According to DFT-PBEsol, monoclinic LaTaO4 in P21/c has a mean atomic volume of 13.4 Å3/atom. Experiment gives it a volume of 13.59 Å³/atom (diffraction).
At the N12 level, PtLa$_{2}$As$_{2}$ in P6$_{3}$/mmc shows a mean atomic volume of 24.4 Å3/atom.
According to DFT-HSE06, Hf$_{2}$Zr$_{2}$S$_{7}$Se in Cm has a computed band gap E$_{g}$ of 1.15 eV.
At the DFT-r2SCAN level, Hf$_{3}$C$_{2}$ in P4/mbm (remark: doubtful) shows a density of states N(E) averaged over approximately E$_{F}$ ± 0.2 eV of 0.582 states/eV per atom.
According to DFT-PBEsol, ZrPt$_{8}$ in I4/mmm has an enthalpy of formation of -0.51 eV atom⁻¹.
According to vdW-DF-cx, Ga$_{4}$Ca$_{2}$Na in Immm (-2.25% biaxial strain in the (100) plane) has a density of states N(E) averaged over approximately E$_{F}$ ± 0.2 eV of 0.525 states/eV per atom.
At the SOGGA level, alpha-PbO2-type tin dioxide shows a median ħω of optical transitions of 8.266 eV.
At the PET-OMAD-S (machine-learned potential) level, WMo$_{3}$Zr$_{2}$O$_{16}$ in P1 (-1% biaxial strain in the (001) plane) shows an energy relative to the unstrained structure of 1.524 meV per atom and a ⟨σ$_{∥}$⟩ (tension positive) of -1.958 GPa.
At the MACE-MPA-0 (machine-learned potential) level, Sn$_{3}$GaPd$_{2}$Ca$_{2}$ in Cm (at 0.5 GPa) shows a mean atomic volume of 22.2 Å3/atom.
At the DFT-PBEsol level, CdBe$_{4}$Te$_{5}$ in P3m1 shows a CBM effective mass of 0.58 m0.
At the N12 level, KRbSe$_{5}$ in Cm shows an enthalpy of formation of -0.53 eV atom⁻¹.
According to MS1, UPd2Si2 in I4/mmm (+1.2% biaxial strain in the (001) plane) has a mean atomic volume of 16.6 Å3/atom. In the lab, unstrained UPd2Si2 (I4/mmm) shows a volume of 17.67 Å³/atom (diffraction).